| formula | space group | functional | volume per atom [Å^3/atom] | measured |
|---|---|---|---|---|
| BiCdO2I | I4mm | rev-vdW-DF2 | 21 | - |
| F8ThZr | #81 | r2SCAN meta-GGA | 12 | - |
| NbRb3Te4 | #62 | r²SCAN+rVV10 | 42 | - |
| ClF5Hg3Ta | #8 | r²SCAN+rVV10 | 19 | - |
| NaAlTe2 | I4/mcm | r²SCANh | 29 | - |
| BaPtAs | P213 | r2SCAN meta-GGA | 26 | - |
| Cs2PdC2 | P-3m1 | r2SCAN meta-GGA | 29 | volume 29.02 Å³/atom (diffraction) |
| Ba2Br6Ca | #189 | r²SCAN+rVV10 | 31 | - |
| K3BP2 | C2/c | r²SCAN+rVV10 | 28 | volume 29.20 Å³/atom (diffraction) |
| BeCdSi2As4 | Pc | r²SCAN+rVV10 | 21 | - |
| Na2TiO3 | P21/c | r²SCAN+rVV10 | 13 | - |
| FMgNa2O4P | #60 | r2SCAN meta-GGA | 11 | volume 11.78 Å³/atom (diffraction) |